Q: What does SevenNet-l3i5 (machine-learned potential) give for CoFe3NiPt [P4mm]?
A: The V/N is 12.3 A^3/atom.

Q: What does EAM (force field) give for FeNi6Pt [Pmm2]?
A: The V/N is 11.1 A^3/atom.

Q: What does MACE-MPA-0 (machine-learned potential) give for NbO8Ti3 [C222] (+0.5% biaxial strain in the (001) plane)?
A: The V/N is 12.4 A^3/atom.

Task: estimate the PET-OMAD-S+D3(BJ) (machine-learned potential) result for WMoS3Se [P3m1] (-1.6% biaxial strain in the (0001) plane).
Answer: V/N 16.5 A^3/atom

Q: What does WC give for Hf3Ti4N7 [C2/m]?
A: The V/N is 10.4 A^3/atom.

Q: What does DFT (LDA) give for AsBrGa2 [R3m]?
A: The V/N is 26.2 A^3/atom.

Task: estimate the DFT-PBEsol result for GeSi [Imm2].
Answer: V/N 22.5 A^3/atom

Task: estimate the DFT-PBE result for LaYBr3Cl3 [P-6].
Answer: V/N 28.1 A^3/atom

Q: What does DFT-r2SCAN give for CdMgSSe [Pmm2]?
A: The V/N is 25.7 A^3/atom.

Task: estimate the PET-OMAD-S (machine-learned potential) result for GeHf2N8Si2Zr [C2] (-1% uniaxial strain along [010]).
Answer: V/N 11.9 A^3/atom

Q: What does DFT-PBE give for orthorhombic TiNiSi [Pnma] (at 9 GPa)?
A: The V/N is 12.6 A^3/atom.
When TiNiSi (Pnma) at ambient pressure is measured, the volume is 13.19 Å³/atom (diffraction).

Task: estimate the DFT-PBE result for Cs2F6Si [Fm-3m] (at 5 GPa).
Answer: V/N 17.4 A^3/atom